Simulation summary

IrNiCuAl [F-43m] by N12 -> average DOS within approximately ±0.2 eV of the Fermi level 0.432 states/eV per atom, mean magnitude of the group velocity on the Fermi surface 4.668 10⁵ m/s, Voigt–Reuss–Hill shear modulus 57.32 GPa, Young's modulus E in the Hill approximation 157.1 GPa, C11 224.6 GPa, C12 189.7 GPa
NbTaSr2F14 [Pm], under biaxial strain of +1.5% in the (001) plane, other dimensions fixed by PBEsol -> theoretical energy band gap 4.91 eV
Na3H2F [Immm] by LDA (VWN) -> theoretical smallest direct gap 4.609 eV
GeCdZn5Se7 [R3m] by HSE06 -> theoretical energy band gap 1.46 eV
alpha-PbO2-type GeO2, under +4.5% shear between [010] and [100] by r2SCAN+D3(BJ)-ATM (remark: without LO-TO splitting) -> highest optical phonon frequency at Γ 836 1/cm [experiment: unstrained GeO2 (rutile-type, P42/mnm): highest zone-centre phonon 873 cm⁻¹ (300 K, micro-Raman spectroscopy)]
CuRh2Si [P4/mmm] by PBEsol (remark: without LO-TO splitting) -> highest optical phonon frequency at Γ 366 1/cm
As2Se3 [R-3m], (0001) biaxial strain, ε = +2.4% by N12-SX -> theoretical smallest direct gap 0.747 eV [experiment: unstrained As2Se3 (phase not stated): smallest direct gap 2.2 eV (single crystal, optical absorption and photoconduction)]
tetragonal SrC2 [I4/mmm], -3% biaxial strain in the (001) plane by PBEsol -> total energy per atom referenced to zero strain 14.65 meV/atom, average of the two in-plane principal stresses (tension taken as positive) -4.367 GPa
PtPdSi [F-43m] by r²SCAN -> theoretical energy band gap 0.00 eV
AuAgRh2Hf8 [I4/mmm] by r2SCAN+SOC -> ΔH_f -0.47 eV/atom
BiSrSe3 [C2/m] by PET-OMat-S (machine-learned potential) -> Voigt–Reuss–Hill shear modulus 5.47 GPa, Young's modulus E in the Hill approximation 15.04 GPa, Poisson's ratio (Hill) 0.375, longitudinal wave speed c_L in a polycrystal 2.321 km/s, polycrystalline shear wave velocity 1.038 km/s, Debye temperature Θ_D from the average sound velocity 106.7 K
GaZnScSi [Pmmm], in the unit cell of ScZnGaAl by WC+SOC (remark: doubtful) -> mean magnitude of the group velocity on the Fermi surface 6.139 10⁵ m/s